DFT results

With PBE, we obtain for RuCoPtSi6 [No. 44] (+0.5% biaxial strain in the (100) plane) a unit cell dimension a of 3.852 Å, a b-axis lattice constant of 5.955 Å, a unit-cell edge length c of 11.58 Å, a density ρ of 6.549 g/cm3, a mean nearest-neighbour distance of 2.363 Å and a shortest bond length from Ru to its first coordination sphere of 2.446 Å. Calculations on HfScW2Mo2 [No. 44] with PBEsol yield an average DOS within approximately ±0.2 eV of the Fermi level of 0.688 states/eV per atom. With PBEsol, we obtain for RuNiGaAl [No. 99] (-1% biaxial strain in the (001) plane) an average DOS within approximately ±0.2 eV of the Fermi level of 0.352 states/eV per atom, an avg. Fermi velocity v_F of 5.282 10⁵ m/s, a strain energy per atom of 2.549 meV atom⁻¹ and an average of the two in-plane principal stresses (tension taken as positive) of -3.177 GPa. With MACE-MPA-0 (machine-learned potential), we obtain for O-form phosphorus pentoxide a cell volume per atom of 13.8 Å³/atom. Experiment gives it a volume of 12.45 Å³/atom (diffraction). Calculations on a sheet of PtSe2 with PW91 yield a frequency of the lowest Γ-point optical mode (negative values denote imaginary frequencies) of 169.1 cm^-1. With r2SCAN, we obtain for AgCuIn4 [I422] (+3% uniaxial strain along [001]) (remark: without LO-TO splitting) a highest Γ-point phonon frequency of 165 cm^-1. With r2SCAN+D3(BJ), we obtain for InBP2 [R3m] a theoretical band gap E_g of 0.24 eV. Calculations on SiGe [No. 119] with PBEsol yield a cell volume per atom of 21.3 Å³/atom. With PBE+U, we obtain for Ba2CoWO6 [Fm-3m] a largest local spin magnetic moment μ_spin of 2.750 μB. Measurements on it find an ordered moment of 2 μB (cubic double perovskite, rock-salt ordered, powder, for Co, 2 K, neutron diffraction). Calculations on CsBaI3 [Pm-3m] with PBEsol yield a polycrystalline Poisson's ratio ν (Hill average) of 0.338. Calculations on hexagonal LiZnSb [P63mc] (at 6 GPa) with r2SCAN yield a volume change of -8.878 %. With PET-OMAD-S (machine-learned potential), we obtain for Nb2AsP [Imm2] a G_Hill of 84.79 GPa, an E_Hill of 217.5 GPa, a polycrystalline Poisson's ratio ν (Hill average) of 0.282, an isotropic aggregate V_P of 6.152 km s⁻¹, a S-wave velocity of the polycrystalline material of 3.388 km s⁻¹ and a Θ_D (elastic) of 442.5 K. Calculations on a sheet of SnS2 with PBE yield an electron affinity of 5.65 eV. With PBE, we obtain for Hf3ZrCN3 [No. 160] (-0.5% uniaxial strain along [0001]) a cell volume per atom of 12.0 Å³/atom. Calculations on AgAl [No. 166] with PBEsol yield an out-of-plane (c-axis) ρλ product of 11.85 10⁻¹⁶ Ω m². With PET-OMat-S (machine-learned potential), we obtain for InSc3N4 [No. 123] (on the lattice of YSc3N4) a bulk modulus B of 157 GPa. Calculations on Ba2ZrSnO6 [No. 123] with PBE (remark: doubtful: it includes the strain energy of another functional's geometry) yield an E_f of -2.68 eV per atom. With GFN1-xTB (tight binding), we obtain for zinc-blende boron phosphide an isotropic aggregate V_P of 10.88 km s⁻¹, a S-wave velocity of the polycrystalline material of 6.824 km s⁻¹ and a Θ_D (elastic) of 977.9 K. In experiments on it, the Debye temperature is 985 K. Calculations on HfZrS4 [No. 119] with r2SCAN yield a cell volume per atom of 23.7 Å³/atom. With HSE06, we obtain for a sheet of MoPtSe2Te2 (on the lattice of ZrPtSe2Te2) a largest local spin magnetic moment μ_spin of 2.003 μB. With SCAN, we obtain for MoSiC2 [No. 115] (remark: doubtful: it includes the strain energy of another functional's geometry) an E_f of 0.42 eV per atom. With PBEsol, we obtain for a sheet of PtAsF (+3% uniaxial strain in its plane, at right angles to a shortest lattice vector) (remark: without LO-TO splitting) a highest Γ-point phonon frequency of 338 cm^-1. Calculations on spinel Mg2VO4 (no spin) with LDA (remark: doubtful: the average over energy may be far from the value at the Fermi level itself, and can even change the other way) yield an average DOS within approximately ±0.4 eV of the Fermi level of 0.606 states/eV per atom. With PBE, we obtain for a sheet of BiScSe2Te a theoretical band gap E_g of 0.88 eV.